DFT results

ordered In0.75Ga0.25N (Pm) by GGA-PBEsol => theoretical E_gap 0.0 eV
α-quartz GeO2 (P3121), (0001) surface, 7.7 Å film by HSE06 => theoretical E_gap 4.2 eV; vs experimental value: bulk GeO2 (hexagonal, quartz type, P3121): band gap = 6.6 eV
ordered W0.5Mo0.5O3 (Pm), atomically thin sheet, 1-layer slab by HSE06@PBE => theoretical E_gap 2.8 eV
Cs2SnPbI6 (P4/m) by SCAN => theoretical E_gap 1.2 eV; vs experimental value: Cs2SnPbI6 (alloy, Pnma): band gap = 1.35 eV (film, optical absorption onset)
HfPdSi (Pnma), (010)-oriented surface, slab thickness = 3.9 Å by GGA-PBEsol => theoretical E_gap 0.0 eV
ordered InSb0.5As0.25P0.25 (P-42m) by HSE06 => theoretical E_gap 0.0 eV
TiSi3C4 (P3m1), (11-20) surface, 4.7 Å film by r²SCAN => theoretical E_gap 0.0 eV
2H-molybdenum ditelluride, atomically thin sheet, 4-layer slab by vdW-DF-cx => theoretical E_gap 0.8 eV; vs experimental value: MoTe2 (P63/mmc): optical gap = 1.1 eV (nanostructure, 1 layer, absorption spectrum)
MgCuAl2, (001) slab, approximately 11 Å thick by LDA => theoretical E_gap 0.0 eV
CrZnTe2 (R-3m), (11-20) surface, 7.9 Å film by GGA-PBEsol (remark: not the ground state) => theoretical E_gap 0.0 eV
CsInTe3 (P21/c) by HSE06@PBE => theoretical E_gap 1.7 eV
FeCoB2, (010) slab, ~8 Å thick, indexed on the ordered crystal's axes by RPBE => theoretical E_gap 0.0 eV
baddeleyite (zirconia), (010)-oriented surface, slab thickness = 10.5 Å by GGA-PBEsol => theoretical E_gap 2.1 eV; vs experimental value: bulk ZrO2 (monoclinic, P21/c): band gap = 5.83 eV (direct)
fluorite-type magnesium fluoride (Fm-3m) by HSE06@PBE => theoretical E_gap 8.6 eV; vs experimental value: MgF2 (P42/mnm): band gap = 12.0 eV
BiS2 (C2/m) by PBE0@PBE => theoretical E_gap 2.4 eV; vs experimental value: band gap = 1.1 eV (monoclinic high-pressure phase, powder, UV-Vis-NIR spectroscopy)
LaIn3 (Pm-3m), (111)-oriented surface, slab thickness = 8.3 Å by PBE+D3(BJ) => theoretical E_gap 0.0 eV; vs experimental value: bulk LaIn3 (AuCu3 type, Pm-3m): band gap = 0 eV (a metal, no gap)
yttrium oxytelluride (Y2O2Te) (I4/mmm) by HSE06 => theoretical E_gap 1.7 eV
ordered Mg0.375Cd0.25Zn0.375S (Cmm2) by HSE06@PBE => theoretical E_gap 3.2 eV
lithium oxide (Li2O) (Fm-3m) by GGA-PBEsol => theoretical E_gap 4.8 eV; vs experimental value: optical gap = 6.6 eV (optical absorption)
Ga4Al2SbPAs4 (C2) by LDA => theoretical E_gap 0.6 eV
ordered In0.5Ga0.5P (P3m1), (11-20)-oriented surface, slab thickness = 8.0 Å by HSE06 => theoretical E_gap 2.4 eV; vs experimental value: bulk In0.5Ga0.5P (alloy, F-43m): band gap = 1.9 eV (298 K, direct, random alloy (disordered Ga/In))
NaTl-type LiCd (Fd-3m), (111)-oriented surface, slab thickness = 7.6 Å by LDA (VWN) => theoretical E_gap 0.0 eV
Al3GaP2As2 (Pm) by HSE06@PBE => theoretical E_gap 2.0 eV
KYC4 (C2/m), (010)-oriented surface, slab thickness = 9.7 Å by HSEsol => theoretical E_gap 3.5 eV